Simulation summary

crystal; space group; case; theory; remark; result; experiment
BiInSe2Te; -; sheet, -0.5% biaxial strain in its plane; DFT (PBEsol); -; "energy relative to the unstrained cell 0.574 meV/atom; mean in-plane stress, positive in tension -0.445 N/m"; -
Zn2SSe; Pmn21; +0.8% biaxial strain in the (010) plane; DFT (r2SCAN); -; "longest distance from Zn to its first shell of neighbours 2.455 Å; strain normal to the (010) plane -0.633 %"; -
ZrMoN2; P-3m1; +1.5% biaxial strain in the (11-20) plane; DFT (PBEsol); -; volume 11.0 Å³/atom; -
CrMnSb2; Pnnm; -; DFT (LDA); -; net moment 1.26 μB/atom; -
Sr2ScNbO6; Amm2; +1.5% biaxial strain in the (010) plane; MACE-MPA-0 (machine-learned potential); -; "energy relative to the unstrained cell 4.615 meV/atom; mean in-plane stress, positive in tension 3.446 GPa"; -
GaAlN2; P3m1; -; DFT (PBEsol); -; volume 10.9 Å³/atom; -
Ni2Fe2N; P4/mmm; -; DFT (PBEsol); -; volume 10.1 Å³/atom; -
indium(II) telluride; I4/mcm; -; PET-OMAD-S (machine-learned potential); without LO-TO splitting; top optical phonon 182 cm-1; -
K2CO3; P63/mmc; -; HSE06@PBE; -; calculated band gap 5.08 eV; -
InB3P4; R3m; at 3 GPa; PET-OMat-S (machine-learned potential); -; volume 14.3 Å³/atom; -
Fe2Ni; P-3m1; -3.6% biaxial strain in the (0001) plane; DFT (PBE); -; strain normal to the (0001) plane 2.027 %; -
La3FeAl2O9; P4/mmm; -; DFT (LDA); -; net moment 0.15 μB/atom; -
Hf2ZrSSe5; P3m1; -; HSE06@PBE; -; calculated smallest direct gap 1.963 eV; -
tetragonal BaTiO3; P4mm; on the lattice of PbTiO3; AM05; doubtful: it relaxed to a cell whose proportions differ from the given one's by over 8%; mean electron mass 0.67 m_e; BaTiO3 (P4mm): electron mass 6.5 m_e (n-type)
Li4InGe; P-6m2; -; BLYP; -; density of states within about 0.2 eV of the Fermi level 0.323 states/eV per atom; -
C14 NbFe2; -; -3% biaxial strain in the (0001) plane; DFT (PBEsol); doubtful; net moment 0.17 μB/atom; -
Pt2GeSi; Pmc21; -; rVV10; -; density of states within about 0.2 eV of the Fermi level 0.236 states/eV per atom; -
caesium tetrachloromercurate; P21; -0.8% biaxial strain in the (010) plane; DFT (PBEsol); doubtful; hole mass (harmonic mean over directions) 1.429 m_e; -
Suzuki-type Li6CoCl8; -; -0.8% biaxial strain in the (111) plane; SevenNet-0 (machine-learned potential); -; volume 18.1 Å³/atom; unstrained Li6CoCl8 (Fm-3m): volume 17.99 Å³/atom (diffraction)
CdHg3SeTe3; Pmm2; -; Stillinger-Weber (force field); -; volume 32.2 Å³/atom; -
3C-carborundum; -; +3% biaxial strain in the (001) plane; GW (G0W0 from PBEsol); -; calculated band gap 1.75 eV; unstrained SiC (cubic, F-43m): band gap 2.39 eV (300 K)
Mo4SSe7; P3m1; -; optB88-vdW; -; volume 21.0 Å³/atom; -
AlBN2; Cm; +1.6% biaxial strain in the (100) plane; DFT (PBEsol); -; "lattice constant a 5.625 Å; lattice constant b 2.757 Å; lattice constant c 4.908 Å; density 2.984 g/cm³; mean distance to the nearest neighbour 1.598 Å; shortest distance from B to its first shell of neighbours 1.503 Å"; -
elemental tin; P4/nmm; +2% uniaxial strain along [001]; WC; -; density of states within about 0.4 eV of the Fermi level 0.515 states/eV per atom; -
In2O3; C2/m; +2% biaxial strain in the (100) plane; DFT (r2SCAN); -; volume 13.6 Å³/atom; unstrained In2O3 (R-3c): volume 12.61 Å³/atom (diffraction)
GaAlP2; P-4m2; -0.75% uniaxial strain along [001]; DFT (LDA); -; "energy relative to the unstrained cell 0.334 meV/atom; uniaxial stress, positive in tension -0.672 GPa"; -
Bi4Se3Te3; -; two-dimensional crystal, on the lattice of Bi4S3Te3; PET-OMat-S+D3(BJ) (machine-learned potential); without LO-TO splitting; top optical phonon 183 cm-1; -
CdZnMo2O8; P2; +1.6% biaxial strain in the (100) plane, other dimensions held; DFT (PBEsol); -; "energy relative to the unstrained cell 3.762 meV/atom; mean in-plane stress, positive in tension 4.185 GPa"; -
KMnMo2O8; C2/m; -; DFT (r2SCAN); -; largest spin moment on one atom 3.690 μB; -
LuIn2Ga; P4/mmm; +1.6% uniaxial strain along [100], other dimensions held; DFT (PBEsol); -; "density of states within about 0.2 eV of the Fermi level 0.395 states/eV per atom; mean Fermi velocity 7.566 10⁵ m/s; uniaxial stress, positive in tension 1.696 GPa"; -
CaCd2P2; P-3m1; at 1.5 GPa; DFT (r2SCAN); -; mean electron mass 0.18 m_e; -
RuMoN2; R-3m; at 6 GPa; DFT (r2SCAN); -; change in volume -1.705 %; -